rock-salt yttrium(III) nitride by r2SCAN => bulk modulus B0 170 GPa
galena (PbS) in Fm-3m by SevenNet-l3i5 (machine-learned potential) => bulk modulus B0 53 GPa [experiment: bulk modulus = 51 GPa (alpha, rock salt (B1), angle-dispersive powder XRD in DAC)]
LiAg2 in P-62m by MACE-MPA-0 (machine-learned potential) => bulk modulus B0 51 GPa
ordered Hf₀.₅Zr₀.₅Si₀.₇₅Ge₀.₂₅ in #6 by SevenNet-l3i5 (machine-learned potential) => bulk modulus B0 127 GPa
ordered InSe₀.₅S₀.₅ in #187 by LDA => bulk modulus B0 32 GPa
K₂BiNbO₆ in #225 by PBE => bulk modulus B0 131 GPa
TaNb₂C₃ in #15 by PET-OMat-S (machine-learned potential) => bulk modulus B0 295 GPa
TaRu₃ in #221 by PBE => bulk modulus B0 278 GPa
BaMgGe in F-43m by SevenNet-l3i5 (machine-learned potential) => bulk modulus B0 39 GPa
copper by PBE => bulk modulus B0 146 GPa [experiment: bulk modulus = 142 GPa (0 K)]
ordered AlTe₀.₂₅Se₀.₅S₀.₂₅ in #156 by PET-MAD-S 1.6+D3(BJ) (machine-learned potential) => bulk modulus B0 32 GPa
half-Heusler ScNiSb in F-43m by PBEsol => bulk modulus B0 115 GPa